Calculated properties

ordered W$_{0.125}$Mo$_{0.875}$N [Cm], +3% biaxial strain in the (010) plane
functional: SevenNet-0 (machine-learned potential)
average volume per atom: 11 Å³ per atom

magnesium aluminum zirconium oxide (MgAl$_{2}$ZrO$_{6}$) [R32], at 1.5 GPa
functional: PET-OMat-S (machine-learned potential)
average volume per atom: 10 Å³ per atom

zinc-blende CdS [F-43m], -3% uniaxial strain along [001]
functional: r²SCAN
average volume per atom: 25 Å³ per atom
lab value: unstrained CdS (F-43m): volume 24.81 Å³/atom (diffraction)

Sn$_{2}$VS$_{5}$Se [P3m1], -1.6% uniaxial strain along [1-100]
functional: rev-vdW-DF2
average volume per atom: 22 Å³ per atom

In$_{7}$N$_{2}$P$_{3}$As$_{2}$ [Cm], -1% biaxial strain in the (010) plane
functional: MACE-MPA-0+D3(BJ) (machine-learned potential)
average volume per atom: 23 Å³ per atom

thallium tin telluride (Tl$_{2}$SnTe$_{3}$) [C2/m], -1.2% biaxial strain in the (001) plane
functional: rev-vdW-DF2
average volume per atom: 35 Å³ per atom

B4 zinc oxide, +0.8% uniaxial strain along [1-100]
functional: GGA-PBE
average volume per atom: 12 Å³ per atom
lab value: unstrained ZnO (P63mc): volume 11.90 Å³/atom (293 K, diffraction)

FeNiBAs [Pm], at 6 GPa
functional: PET-OMat-S (machine-learned potential)
average volume per atom: 11 Å³ per atom

CoAg [R-3m]
functional: EAM (force field)
average volume per atom: 14 Å³ per atom

In$_{2}$NAs [P3m1], +0.5% biaxial strain in the (0001) plane
functional: GGA-PBE
average volume per atom: 22 Å³ per atom

niobium phosphide (Nb$_{3}$P) [I-42m]
functional: GGA-PBEsol
average volume per atom: 16 Å³ per atom

intermetallic Gd$_{2}$FeIn$_{8}$ [P4/mmm]
functional: PBE+U
average volume per atom: 24 Å³ per atom